Computed values

HSE06+D3(BJ) gives Cl1 F1 I1 Sc1 [R3m] a formation energy of -2.64 eV/atom.
HSE06 predicts that CdMgSSe [R3m] (-0.75% biaxial strain in the (0001) plane) has a calculated band gap of 2.16 eV.
MEAM (force field) gives Ni5 V1 [C2/m] (uniaxial strain ∥ [001]: +0.5%) a volume of 11.7 Å³/atom.
PBEsol predicts that Cu2 La1 Se4 Y1 [P-3m1] (remark: doubtful: two programs disagree under PBEsol) has a birefringence (extraordinary less ordinary index) of 0.206.
LDA gives Ag1 Ca8 Pd3 [P422] a formation energy of -0.47 eV/atom.
LDA gives half-Heusler lithium zinc phosphide a lowest optical phonon at the zone centre (negative if imaginary) of 243.7 cm⁻¹.
PBEsol predicts that Sn1 Sr1 Te2 [R-3m] has an elastic constant C13 of 32.22 GPa, an elastic constant C33 of 61.74 GPa, an elastic constant C44 of 36.87 GPa, a Poisson's ratio (Hill average) of 0.262, a longitudinal speed of sound in a polycrystal of 3.540 km/s and a transverse speed of sound in a polycrystal of 2.010 km/s.
PBEsol predicts that Li2 Se4 Si1 Zn1 [I-4] (remark: without LO-TO splitting) has a highest zone-center phonon of 408 cm-1.
rVV10 predicts that stannous oxide [Pmn21] has a calculated smallest direct gap of 2.079 eV. In the lab, SnO (P4/nmm) shows a smallest direct gap of 2.27 eV.
r²SCAN+D3(BJ)-ATM predicts that Zr4Ta4ZnAu3 [I4mm] has a formation energy of -0.29 eV/atom.
BEEF-vdW gives Al1 Ca1 Cd2 Ga1 [C2] a density of states within about 0.4 eV of the Fermi level of 0.347 states/eV per atom.
HSE06+D3(BJ) predicts that Hf1 Se2 Te2 Zr1 [P-3m1] ((0001) in-plane biaxial strain of +1%, no out-of-plane cell relaxation) has a calculated band gap of 0.00 eV.
PET-OMat-S (machine-learned potential) gives P1 Sn2 Ti3 Zr3 [P-62m] (remark: without LO-TO splitting) a highest zone-center phonon of 400 cm-1.
PBEsol+DMFT gives Co1 Ni2 Pd1 [P4/mmm] a largest lasting moment of a d shell in the paramagnet of 1.710 μB and a largest instantaneous moment of a d shell of 1.917 μB.
mBEEF gives Cu6 Ti2 W1 [P6/mmm] a formation energy of -0.01 eV/atom.
PET-OMat-S+D3(BJ) (machine-learned potential) predicts that Cd2 Pb1 Rb2 Se4 [C2/m] has a formation energy of -0.81 eV/atom.
LC-ωPBE predicts that Ag1 Al1 S1 Te1 [I212121] has a calculated band gap of 6.51 eV.
PBEsol predicts that zinc-blende InP [F-43m] (+1% biaxial strain in the (110) plane) (remark: without LO-TO splitting) has a highest zone-center phonon of 292 cm-1. Experimentally, unstrained InP (zinc blende, F-43m) has a highest zone-centre phonon of 305 cm⁻¹ (single crystal, 300 K, Raman scattering).
LDA predicts that Al1 Cd2 N4 P1 [Pmn21] has an electron effective mass of 0.29 m_e.
HSE06 predicts that ordered Mg0.5Cd0.5Te [Cm] has a volume of 34.5 Å³/atom.
r²SCAN predicts that Co1 Ge2 Hf1 [P4/nmm] has a lattice constant a of 3.773 Å, a lattice constant c of 8.773 Å, a density of 10.18 g/cm³ and a mean distance to the nearest neighbour of 2.536 Å.
PBEsol predicts that PtSiP2 [P-4m2] (on the lattice of NiSiP2) has a density of states within about 0.2 eV of the Fermi level of 0.272 states/eV per atom, a mean Fermi velocity of 6.160 10⁵ m/s, a Drude plasma energy (mean over directions) of 4.346 eV, a Drude plasma energy (in the basal plane) of 4.662 eV, a Drude plasma energy (along c) of 3.631 eV and a resistivity times mean free path, ρλ (mean over directions) of 18.27 10⁻¹⁶ Ω m².
PBEsol gives ordered MgSe0.5Te0.5 [I-42d] ((100) biaxial strain, ε = +0.75%) a calculated smallest direct gap of 2.247 eV.
PBEsol gives ordered Ge0.5Si1.5C3 [Cm] a formation energy of 0.50 eV/atom.
PET-OMAD-S (machine-learned potential) predicts that TiPd2 [I4/mmm] (+1% uniaxial strain along [100]) has an energy relative to the unstrained cell of -0.250 meV/atom and a uniaxial stress, positive in tension of -0.439 GPa.
OFR2 predicts that Ba1 Pt3 Si2 [P6/mmm] (with the lattice vectors of BaPt3Ge2) (remark: doubtful) has a density of states within about 0.2 eV of the Fermi level of 0.596 states/eV per atom.
HSE06 predicts that HfW2C2 [Immm] has a density of states within about 0.2 eV of the Fermi level of 0.426 states/eV per atom.
r²SCAN predicts that Hf1 N4 V3 [Pmm2] has a resistivity at 300 K of 86.5 μΩ cm.
MACE-MPA-0 (machine-learned potential) predicts that La2 Mg1 Y1 [P4mm] has a formation energy of -0.04 eV/atom.
r²SCAN+D4 predicts that Al1 B1 O4 Zn1 [I-4] ((001) biaxial strain, ε = +0.8%) has a static dielectric constant of 6.8.
GW (G0W0 from r²SCAN) gives thortveitite-type indium disilicate a calculated band gap of 5.29 eV.
r²SCAN predicts that Ge1 Hf2 [I4/mcm] (+1% axial strain along [110] at fixed cross-section) has a lowest optical phonon at the zone centre (negative if imaginary) of 90.27 cm⁻¹.